Computed values

## GaAlPN in P-4m2, #115
GGA-PBEsol results
density of states within about 0.2 eV of the Fermi level: 0.094 states/eV per atom
shear modulus (Hill average): 63.45 GPa
Young's modulus (Hill average): 162.2 GPa
elastic constant C11: 213.0 GPa
elastic constant C12: 61.41 GPa
elastic constant C13: 95.30 GPa

## NaAlSe2 in C2/c, +1.6% biaxial strain in the (001) plane
PET-OMat-S+D3(BJ) (machine-learned potential) results
remark: doubtful: it relaxed to a cell whose proportions differ from the given one's by over 8%; without LO-TO splitting
top optical phonon: 409 cm⁻¹

## Ta2CSeTe in Cm
HSE06+D3(BJ) results
density of states within about 0.4 eV of the Fermi level: 0.136 states/eV per atom

## MgZnSSe in Pmm2, #25
HSE12 results
calculated band gap: 3.5 eV

## Hf2SnPtSe8 in P2/m, #10
r²SCAN+D3(BJ) results
density of states within about 0.4 eV of the Fermi level: 0.223 states/eV per atom

## Hg2TeS in P-4m2
PET-OMat-S+D3(BJ) (machine-learned potential) results
volume: 30 Å³ per atom

## HfTiTa4 in F-43m, #216
PET-OMat-S (machine-learned potential) results
volume: 19 Å³ per atom

## ScCuSe2 in R-3m, #166
HISS results
remark: without LO-TO splitting
top optical phonon: 327 cm⁻¹

## Ti6NiAs2 in P-62m
SCAN+rVV10 results
density of states within about 0.2 eV of the Fermi level: 0.741 states/eV per atom

## L10 FePt in P4/mmm
r²SCAN+SOC results
net moment: 1.8 μB per atom
observed: net moment 1.7 μB/atom

## Ta8AlGaGe2 in P422
HSE results
volume: 17 Å³ per atom

## YHf2 in R-3m, #166
HSE results
density of states within about 0.2 eV of the Fermi level: 0.694 states/eV per atom
mean Fermi velocity: 3.689 10⁵ m/s

## VNbMoP3 in R3, #146, +1.6% (0001) biaxial strain
SOGGA results
density of states within about 0.2 eV of the Fermi level: 0.471 states/eV per atom
energy relative to the unstrained cell: 5.623 meV/atom
mean in-plane stress, positive in tension: 4.254 GPa

## Nb2Sn in Fmmm, #69
TM results
density of states within about 0.4 eV of the Fermi level: 0.545 states/eV per atom

## wolframite-type InVO4, biaxially strained by +3% in the (001) plane, cell otherwise fixed
MACE-MPA-0 (machine-learned potential) results
energy relative to the unstrained cell: 19.47 meV/atom
mean in-plane stress, positive in tension: 8.210 GPa

## Pt2Mo-type VNi2 in Immm, -0.8% biaxial strain in the (001) plane
MEAM (force field) results
remark: doubtful: it relaxed to a cell whose proportions differ from the given one's by over 8%; without LO-TO splitting
top optical phonon: 394 cm⁻¹